Benchmark for Ba2Nd2Co4O11 (Pmmm)

Volume
- calculated, r2SCAN: 12.45 Å³/atom
- measured: 12.16 Å³/atom (diffraction)